ScRhPt2 (space group P4/mmm); TM; V/N 15 Å3/atom
Al2O3 (space group P63/mmc); r²SCAN; minimum optical phonon frequency ω_min at the Γ point (imaginary modes negative) 159.1 cm^-1; isotropic average of the lattice thermal conductivity tensor at 300 K 15.57 W/(m K); basal-plane (⊥ c) lattice thermal conductivity at T = 300 K 15.16 W/(m K); κ_L along the c axis at 300 K 16.39 W/(m K); Tr(κ_L)/3 at 300 K with zero isotopic mass variance 15.58 W/(m K) [experimental value: Al2O3 (R-3c): thermal conductivity = 30 W/(m K) (300 K); Al2O3 (corundum, R-3c): thermal conductivity = 0.3 W/(cm K) (in the basal plane, 298 K), thermal conductivity = 38.9 W/(m K) (along c, 298 K)]